Calculated properties

| Formula | Space group | Case | experimental value | Functional | Remark | Result |
|---|---|---|---|---|---|---|
| tetragonal AlIn<sub>2</sub>N<sub>3</sub> | #119 | - | - | PBEsol | - | cell volume per atom 14 Å³ per atom |
| zinc-blende BeSe | F-43m | at 8 GPa | BeSe (zincblende, F-43m) at ambient pressure: smallest direct gap = 5.5 eV (direct gap at zone centre) | GW (G₀W₀@PBE) | - | calculated min. direct gap 6.275 eV |
| rhombohedral C | #166 | -1% biaxial strain parallel to (0001) | unstrained C (Fd-3m): volume = 5.67 Å³/atom (313 K, diffraction) | rev-vdW-DF2 | - | cell volume per atom 9 Å³ per atom |
| φ-AgIn<sub>2</sub> | #140 | - | - | revPBE | - | D(E) averaged from about 0.2 eV below to about 0.2 eV above E<sub>F</sub> 0.429 states/eV per atom |
| cubic As<sub>4</sub>B<sub>3</sub>Ga | #215 | - | - | LDA | - | formation enthalpy 0.1 eV atom⁻¹ |
| Ruddlesden-Popper Ba<sub>2</sub>O<sub>4</sub>Sn | - | - | - | PET-OMAD-S (machine-learned potential) | - | bulk modulus B 104 GPa |
| rhombohedral Bi | #166 | external pressure of 2 GPa | - | PBEsol | doubtful | D(E) averaged from about 0.2 eV below to about 0.2 eV above E<sub>F</sub> 0.065 states/eV per atom |
| trigonal CuS<sub>2</sub>Sb | #156 | - | CuS2Sb (chalcostibite, Pnma): highest zone-centre phonon = 335 cm⁻¹ (film, Raman) | PBEsol | without LO-TO splitting | highest phonon wavenumber at q = 0 (without LO–TO splitting) 323 cm^-1 |
| cubic HI<sub>3</sub>Na<sub>4</sub> | #221 | - | - | LDA | - | modulus of rigidity (Hill average) 11.11 GPa; polycrystalline Young's modulus (Hill) 28.28 GPa; maximum zone-centre phonon frequency ω<sub>max</sub> of the modelled cell 261.7 cm^-1; polycrystalline Poisson's ratio ν (Hill average) 0.273; aggregate compressional wave velocity V<sub>P</sub> 3.216 km s⁻¹; polycrystalline shear wave velocity 1.798 km s⁻¹ |
| hexagonal GaInO<sub>3</sub> | #194 | external pressure of 3 GPa | GaInO3 (P63/mmc) at ambient pressure: volume = 11.42 Å³/atom (diffraction) | PBEsol | - | cell volume per atom 11 Å³ per atom |
| cubic Na<sub>2</sub>Se | #225 | lattice fixed to that of Na<sub>2</sub>S | - | mBJ | - | CBM effective mass 0.36 mₑ |
| TaMo2 | P-3m1 | - | - | PBEsol | - | D(E) averaged from about 0.2 eV below to about 0.2 eV above E<sub>F</sub> 0.504 states/eV per atom; avg. Fermi velocity v<sub>F</sub> 7.355 10⁵ m/s; modulus of rigidity (Hill average) 106.5 GPa; polycrystalline Young's modulus (Hill) 280.9 GPa; C<sub>11</sub> 400.1 GPa; C<sub>12</sub> 179.9 GPa |
| MgO | - | - | band gap = 7.8 eV (direct) | HSE06@PBE | - | calculated VBM–CBM gap 6.5 eV |
| 2H-SiC | P63mc | +1% biaxial strain in the (10-10) plane | unstrained SiC (P63mc): volume = 10.34 Å³/atom (diffraction) | PET-OMat-S+D3(BJ) (machine-learned potential) | - | cell volume per atom 10 Å³ per atom |
| tetragonal AuBiIn | #129 | - | - | r2SCAN | - | calculated VBM–CBM gap 0.0 eV |
| alpha-quartz O<sub>2</sub>Si | - | +1.2% biaxial strain parallel to (0001) | - | PBEsol | - | E(ε) − E(0) 0.443 meV/atom; mean in-plane stress (negative in compression) 0.859 GPa |
| BaAlSiH | P3m1 | - | - | GW (G₀W₀@PBE) | - | calculated VBM–CBM gap 1.0 eV |
| cubic HfPtSi | #216 | - | - | PET-OMAD-S (machine-learned potential) | - | formation enthalpy -1.0 eV atom⁻¹ |
| tetragonal Al<sub>3</sub>AsSb<sub>2</sub> | #119 | - | - | PBEsol | - | C<sub>33</sub> 87.26 GPa; C<sub>44</sub> 40.26 GPa; polycrystalline Poisson's ratio ν (Hill average) 0.272; empirical Vickers hardness estimate 4.791 GPa; aggregate compressional wave velocity V<sub>P</sub> 4.965 km s⁻¹; polycrystalline shear wave velocity 2.781 km s⁻¹ |
| rhombohedral B<sub>2</sub>PSb | #160 | - | - | PBE | - | calculated VBM–CBM gap 0.4 eV |
| delta′-NNb | - | +2% biaxial strain parallel to (0001) | - | PET-MAD-S 1.6 (machine-learned potential) | without LO-TO splitting | highest phonon wavenumber at q = 0 (without LO–TO splitting) 662 cm^-1 |
| tetragonal Cd<sub>2</sub>Se<sub>3</sub>Zn | #119 | - | - | PBEsol | - | bulk modulus B 56 GPa |
| trigonal AlGaN<sub>2</sub> | #156 | +3% equibiaxial strain in (0001), other strain components zero | - | PBEsol | - | calculated min. direct gap 2.384 eV |
| hexagonal SrZn<sub>5</sub> | #191 | - | - | PBEsol | - | D(E) averaged from about 0.2 eV below to about 0.2 eV above E<sub>F</sub> 0.374 states/eV per atom; polarization-averaged intraband plasma energy 6.007 eV; intraband plasma frequency ω<sub>p</sub> (E ∥ ab) 5.646 eV; Drude plasma frequency for light polarized along c 6.671 eV; ρ<sub>0λ</sub> averaged over transport directions 12.24 10⁻¹⁶ Ω m²; bulk resistivity × MFP, basal plane 13.15 10⁻¹⁶ Ω m² |